{"formula": "Tl2CdSe2", "sg": "Ibam", "xc": "r2SCAN+rVV10", "lowest optical vibration at Γ [cm⁻¹]": 23, "top vibration frequency [cm⁻¹]": 189}
{"formula": "Sc2TcAg", "sg": "Fm-3m", "xc": "r²SCAN", "formation energy [eV per atom]": -0.23}
{"formula": "B2 OsSi", "xc": "r²SCAN", "density [g/cm³]": 14.33, "energy above competing phases [meV/atom]": 27, "cohesive energy [eV/atom]": 6.74, "states at Fermi level [per eV per atom]": 0.13, "experiment": "density 13.98 g/cm³ (CsCl type)"}
{"formula": "Bi2ZnTe4", "sg": "C2, #5", "xc": "HSE06", "computed least direct gap [eV]": 0.75}
{"formula": "KOCN", "sg": "R3m, #160", "xc": "r²SCAN", "formation energy [eV per atom]": -1.07}
{"formula": "Ac2ThO4Te", "sg": "P4/mmm, #123", "xc": "r²SCAN", "density-of-states mass of the electrons [mₑ]": 0.58, "electron mass in the lightest direction [mₑ]": 0.53, "electron mass in the heaviest direction [mₑ]": 0.86, "electrons' distance to the next band at their edge [eV]": 0.49, "density-of-states mass of the holes [mₑ]": 6.96, "hole mass in the lightest direction [mₑ]": 0.46}
{"formula": "Cs2AgGeCl5", "sg": "Ima2", "xc": "r²SCAN", "computed least direct gap [eV]": 3.21}
{"formula": "LiMgCd", "sg": "Pnma, #62", "xc": "r²SCAN", "width of the hyperbolic range of photon energy [eV]": 0.00, "chroma C*": 8, "lightness L*": 86, "redness a*": -6, "yellowness b*": -6, "least plasma energy over polarisations [eV]": 5.64}
{"formula": "KBiSe2", "sg": "R-3m", "xc": "r2SCAN+rVV10", "volume [Å³ per atom]": 30.0, "experiment": "volume 30.22 Å³/atom (298 K, diffraction)"}
{"formula": "SrCdZnP2", "sg": "P21/m, #11", "xc": "r²SCAN", "magnetic moment [μB per atom]": 0.00}
{"formula": "SrSc2S4", "sg": "P2/m, #10", "xc": "r²SCAN", "formation energy [eV per atom]": -2.27}
{"formula": "KNaZrTe3", "sg": "P21/m, #11", "xc": "r2SCAN+rVV10", "magnetic moment [μB per atom]": 0.00}
{"formula": "AgNO3·H2O", "sg": "C2, #5", "xc": "r2SCAN+D4", "volume [Å³ per atom]": 11.0}
{"formula": "ThPtAl", "sg": "P-62m, #189", "xc": "r²SCAN", "density [g/cm³]": 11.75, "energy above competing phases [meV/atom]": -50, "cohesive energy [eV/atom]": 6.23, "states at Fermi level [per eV per atom]": 0.32}
{"formula": "Ag2PbSnTe3", "sg": "Pnma, #62", "xc": "r2SCAN+rVV10", "formation energy [eV per atom]": -0.17}
{"formula": "Zn3V2O8", "sg": "P21/c, #14", "xc": "a learned potential, at 300 K with vibrations, on a structure that the potential relaxed and DFT didn't", "volume at 300 K with vibrations by a learned potential [Å³ per atom]": 12.70}